## SeO4 (C2/c)
DFT (LDA) results
remark: not the ground state; doubtful: it relaxed to a cell whose proportions differ from the given one's by over 8%
net magnetic moment μ: 0.40 μB per atom

## Ti2TaV3C4 (P-3m1), at 12 GPa
mBEEF results
net magnetic moment μ: 0.25 μB per atom

## FeRu3 (I4/mmm)
DFT (LDA) results
remark: not the ground state
net magnetic moment μ: 0.16 μB per atom

## Co5PdNi2 (R3m), at 15 GPa
DFT-PBEsol results
net magnetic moment μ: 1.20 μB per atom

## Co2Ga2Se5 (P-3m1), at 4.5 GPa
r2SCAN+rVV10 results
net magnetic moment μ: 0.22 μB per atom

## KV2S2O (P4/mmm), +0.8% biaxial strain in the (001) plane
DFT-PBEsol results
net magnetic moment μ: 0.00 μB per atom

## CrNi12Sn3 (P4/mmm)
DFT (r2SCAN) results
net magnetic moment μ: 0.10 μB per atom

## O (P42/mnm), at 4 GPa
r2SCAN+D4 results
net magnetic moment μ: 1.00 μB per atom

## CrIr7 (Fm-3m)
DFT (r2SCAN) results
net magnetic moment μ: 0.25 μB per atom

## SrFe2O4 (Imma)
vdW-DF-cx results
net magnetic moment μ: 0.00 μB per atom

## Ni5Sn (C2/m), FM spin arrangement
DFT-PBEsol results
net magnetic moment μ: 0.02 μB per atom

## 2H-VTe2
rVV10 results
net magnetic moment μ: 0.31 μB per atom

## Cs4TiVF10 (C2/m), on the lattice of Rb4TiVF10
DFT-PBEsol results
net magnetic moment μ: 0.19 μB per atom

## VSeS (R-3m), constrained to the TaSeS lattice
rev-vdW-DF2 results
net magnetic moment μ: 0.29 μB per atom

## Mn2Pd3Al (P4mm), magnetic moments reversed on every other (110) plane
DFT (r2SCAN) results
net magnetic moment μ: 0.00 μB per atom

## Co4Si (I4/m), ↑↑ spin arrangement
LDA (VWN) results
net magnetic moment μ: 0.73 μB per atom

## BaCoF6 (R-3m)
hybrid DFT (HSE06) results
net magnetic moment μ: 0.62 μB per atom

## NiNb2O6 (P-421m)
DFT (r2SCAN) results
net magnetic moment μ: 0.22 μB per atom

## MnFe2Pt2Pd5 (P4mm), -1.6% biaxial strain parallel to (001)
DFT-PBEsol results
net magnetic moment μ: 1.16 μB per atom

## CrAu2Ni (I-4m2), on the lattice of CrPt2Ni
DFT-PBEsol results
net magnetic moment μ: 0.00 μB per atom

## FeIr3Ga2 (P4/mmm), +2% biaxial strain parallel to (110)
WC results
net magnetic moment μ: 0.66 μB per atom

## Ta2Co6B (Fm-3m), spins ferromagnetic
DFT (r2SCAN) results
net magnetic moment μ: 0.11 μB per atom

## U2CoPtGe (Pmc21)
DFT (r2SCAN) results
net magnetic moment μ: 0.56 μB per atom

## RuCoCuAl (P4mm), [001]–[110] shear strain: +2.25%
DFT (r2SCAN) results
net magnetic moment μ: 0.54 μB per atom

## MnCoGe (P63/mmc)
PBEsol+SOC results
net magnetic moment μ: 0.93 μB per atom
experimental value: saturation moment per atom = 0.9 μB (Ni2In type)

## Eu2Co3RuSi4 (C222), uniaxial strain ε = +2% along [010]
DFT-PBEsol results
net magnetic moment μ: 1.36 μB per atom

## Mn2FeInN (P4/mmm)
DFT-PBEsol results
net magnetic moment μ: 0.71 μB per atom

## UAuSb2 (P4/nmm)
DFT-PBEsol results
net magnetic moment μ: 0.00 μB per atom
experimental value: saturation moment per atom = 0.2 μB (1.9 K, spontaneous magnetization)

## Ru3Ge (Pm-3m)
hybrid DFT (HSE06) results
net magnetic moment μ: 1.01 μB per atom

## CaRuO4 (I41/amd)
SCAN results
net magnetic moment μ: 0.00 μB per atom

## CeRuBiO (P4/nmm)
hybrid DFT (HSE06) results
net magnetic moment μ: 0.26 μB per atom

## Fe2SiGe (P21)
DFT (r2SCAN) results
net magnetic moment μ: 0.59 μB per atom
experimental value: FeSi0.5Ge0.5 (alloy, P213): saturation moment per atom = 0.1 μB (polycrystal, spontaneous moment)